When SnO2 (Pbcn) is measured, the band gap is 3.74 eV (film, optical transmission). When α-PbO2-type tin(IV) oxide (space group Pbcn) ((010) in-plane biaxial strain of +2%) is calculated with HSE06@PBE, the computed minimum vertical band gap is 2.660 eV.
When ScAl4BN6 (space group P3m1) is calculated with GLLB-SC, the computed minimum vertical band gap is 4.968 eV.
We ran mBJ on PbZrO3 (space group Amm2) and found that its computed minimum vertical band gap is 3.974 eV.
We ran PBE+D3 on Cs3Cl2Br (space group P-6m2) and found that its computed minimum vertical band gap is 4.364 eV.
Measurements on unstrained CdS (P63mc) find a band gap of 2.5 eV. When wurtzite CdS (space group P63mc) (+1.2% biaxial strain in the (11-20) plane) is calculated with HSE06@PBE, the computed minimum vertical band gap is 2.011 eV.
We ran HSE06@PBE on CsRbIn2Cl6 (space group F-43m) and found that its computed minimum vertical band gap is 2.747 eV.
When Sn5SSeTe3 (space group I4mm) (on the lattice of Pb5SSeTe3) is calculated with DFT-HSE06, the computed minimum vertical band gap is 0.551 eV.
When Zn2GeSnO6 (space group R3) is calculated with PBE0, the computed minimum vertical band gap is 4.503 eV.
We ran rev-vdW-DF2 on a sheet of CNH6F (remark: doubtful) and found that its computed minimum vertical band gap is 6.387 eV.
When Al2PAs (space group P-4m2) (+2% uniaxial strain along [110]) is calculated with HSE06@PBE, the computed minimum vertical band gap is 2.056 eV.
Experimentally, HfSe2 (1T, P-3m1) at ambient pressure has a smallest direct gap of 2.02 eV (reflectivity). We ran HSE06@PBE on HfSe2 (space group P42/nmc) (at 2 GPa) and found that its computed minimum vertical band gap is 0.999 eV.
When Pb3SnTi2O9 (space group P4/mmm) is calculated with DFT-HSE06, the computed minimum vertical band gap is 2.904 eV.
We ran DFT (LDA) on Na2SeO (space group P31m) (on the lattice of Na2SO) and found that its computed minimum vertical band gap is 0.945 eV.
We ran DFT (LDA) on layered perovskite distrontium titanate (+2% [100] uniaxial strain) and found that its computed minimum vertical band gap is 2.118 eV.
When a sheet of InSbTe3 (on the lattice of BiSbTe3) is calculated with DFT-HSE06, the computed minimum vertical band gap is 1.444 eV.
We ran DFT-PBE on LaY2LuO6 (space group Cm) (+1.5% biaxial strain in the (100) plane) and found that its computed minimum vertical band gap is 3.706 eV.